[PBE] orthorhombic strontium titanium lead oxide Sr2TiPbO6 [#38], pressurized to 12 GPa (remark: doubtful): hole mass (harmonic mean over directions) = 1.025 m_e
[PBEsol] orthorhombic tin tungsten oxide SnWO5 [#26], +2% [001] uniaxial strain (remark: doubtful: two programs disagree under PBEsol): hole mass (harmonic mean over directions) = 4.669 m_e
[GLLB-SC] orthorhombic ordered Ga0.8Al0.2P [#44]: hole mass (harmonic mean over directions) = 0.265 m_e
[r2SCAN] trigonal yttrium scandium nitride YSc2N3 [#164]: hole mass (harmonic mean over directions) = 0.359 m_e, shear modulus (Hill average) = 146.8 GPa, Young's modulus (Hill average) = 351.5 GPa, elastic constant C11 = 387.8 GPa, elastic constant C12 = 99.05 GPa
[r2SCAN] tetragonal strontium hafnium titanium oxide Sr3HfTiO7 [#107]: hole mass (harmonic mean over directions) = 1.431 m_e
[PBE] LaSc2BiO6 [R3]: hole mass (harmonic mean over directions) = 7.170 m_e
[PBEsol] trigonal ordered Sn0.2Si0.8C [#156]: hole mass (harmonic mean over directions) = 0.591 m_e
[PBEsol] Mg3Cd5O8 [Pm] (remark: doubtful): hole mass (harmonic mean over directions) = 0.483 m_e
[PBEsol] MgZn4O5 [Imm2], -1.2% uniaxial strain along [010] (remark: doubtful): hole mass (harmonic mean over directions) = 0.565 m_e
[PBEsol] K2MnS2 [Ibam], +1.6% uniaxial strain along [100]: hole mass (harmonic mean over directions) = 0.917 m_e, largest spin moment on one atom = 4.059 μB, energy relative to the unstrained cell = 0.325 meV/atom, uniaxial stress, positive in tension = 0.357 GPa; vs measured: unstrained K2MnS2 (orthorhombic K2MnS2 type, Ibam): ordered moment 2.279 μB (single crystal, for Mn, 4 K, single-crystal neutron diffraction)
[PBE] monoclinic Na2H2AsI [#6] (remark: doubtful): hole mass (harmonic mean over directions) = 1.099 m_e
[PBE+D4] CuAlCl4 [P2/m], -2.4% uniaxial strain along [100] (remark: doubtful): hole mass (harmonic mean over directions) = 4.140 m_e
[LDA] tetragonal aluminum tantalum niobium oxide Al2TaNbO8 [#119]: hole mass (harmonic mean over directions) = 2.101 m_e
[LDA] WO3 [P-421m] (remark: doubtful): hole mass (harmonic mean over directions) = 1.589 m_e
[PBEsol] tetragonal ordered GaP0.5As0.5 [#115], +0.5% (100) biaxial strain: hole mass (harmonic mean over directions) = 0.138 m_e, energy relative to the unstrained cell = 0.553 meV/atom, mean in-plane stress, positive in tension = 0.830 GPa
[PBE+D3(BJ)] SiPCl [Ima2], at 1 GPa (remark: doubtful): hole mass (harmonic mean over directions) = 2.083 m_e